DFT results

formula; symmetry; system; method; remark; result; observed
GeSb₂Se₄; #166; (11-20) slab, 5.7 Å thick film; r²SCAN; doubtful: the cell's symmetry or starting geometry may have kept it from a lower structure; workfunction 5.3 eV; -
WC-type NbN; -; (11-20) slab, 7.4 Å thick film; r²SCAN; doubtful: it includes the strain energy of another functional's geometry; E_surf 3.1 J/m2; -
In₃Al₂N₅; #8; -; GGA-PBEsol; -; average distance d_avg from In to the 4 nearest atoms 2.147 angstrom; -
BeCd₃Zn₂S₆; #156; Bi atom occupying a Cd lattice site (site 1 of 3), 1 in every 9 substituted; r²SCAN; -; "lattice parameter a 3.886 angstrom; lattice parameter c 20.01 angstrom; avg. dopant–NN distance (4 neighbors) 2.743 angstrom; ΔV_atom/V_atom 1.308 %"; -
corundum-type Ti2O3; R-3c; (10-11) surface, 8.3 Å film; GGA-PBEsol; -; workfunction 3.6 eV; Ti2O3 (R-3c): work function = 3.9 eV (single crystal, (10-12) face, UHV cleaved)
Li₂ClF; #123; -; AM05; -; V/N 13 Å3/atom; -
Pb4SnSe5; R-3m; As substituting for Se (site 2 of 3), 1 in 20; GGA-PBEsol; -; "lattice parameter a 4.275 angstrom; lattice parameter c 52.62 angstrom; avg. dopant–NN distance (6 neighbors) 2.959 angstrom; ΔV_atom/V_atom -0.731 %"; -
VSn₂S₃Se₃; #8; -; LDA; doubtful: it includes the strain energy of another functional's geometry; formation energy from the elements -0.5 eV atom⁻¹; -
ZrSnO4; Pmma; -; GGA-PBEsol; -; ε(0) 7; -
YAuGe; #186; (11-20) slab, 8.9 Å thick film; GGA-PBE; -; workfunction 3.8 eV; -
Ag₃Zn₃Ga₂; #38; -; GGA-PBEsol; -; average DOS within approximately ±0.4 eV of the Fermi level 0.266 states/eV per atom; -
NaLiTaNbO6; R3; -; AM05; -; electron effective mass 1.13 mₑ; -
Al₂Si₂O₇; #15; (001) slab, 13.2 Å thick film; PBE0@PBE; -; IP 8.3 eV; -
LaRhGe₃; #107; (100) slab, 4.4 Å thick film; r²SCAN+rVV10; -; workfunction 4.3 eV; -
MgIn2; -; (010) film, about 9 Å thick ({001} on the underlying tetragonal axes), with Al for the outermost In; GGA-PBEsol; doubtful; workfunction 4.0 eV; -
alpha-PbO; P4/nmm; sheet, 1 layer; LDA; -; IP 4.7 eV; -
monoclinic WO3; P21/c; neutral O vacancy (site 2 of 6), 32-atom cell; LAK; doubtful: the moment doesn't fit the electron count, so bands are partly filled on this k-mesh; "net μ_spin per cell 0.889 μ_B; maximum site-projected spin moment 0.541 μ_B"; -
ZrSnGe₄Si₂O₁₆; #8; -; MACE-MPA-0+D3(BJ) (machine-learned potential); -; bulk elastic modulus 220 GPa; -
marcasite FeTe₂; #58; (010) slab, 15.4 Å thick film; GGA-PBEsol; doubtful; "average nearest-neighbor distance 2.478 angstrom; z_max − z_min of the slab's atomic positions 14.24 angstrom; minimum distance between any two atoms 2.392 angstrom"; -
hcp Rh; #194; -; GGA-PBE; doubtful; Fermi velocity averaged over the Fermi surface 3.853 10⁵ m/s; -
Ga₃NPAs; #156; -; GGA-PBE; -; V/N 19 Å3/atom; -
cubic SrF₂; #225; Se atom occupying a F lattice site, 1 in every 16 substituted; r²SCAN; -; "lattice parameter a 5.950 angstrom; avg. dopant–NN distance (4 neighbors) 2.779 angstrom; ΔV_atom/V_atom 8.136 %"; -
Ta₆GeSi; #200; In atom occupying a Si lattice site, 1 in every 4 substituted; GGA-PBEsol; -; energy of substitution 1.5 eV; -
β-AlGaO₃; #12; -; PBE0@PBE; -; calculated electronic band gap 5.6 eV; AlGaO3 (alloy, R-3c): band gap = 6.45 eV (film, XPS energy-loss onset)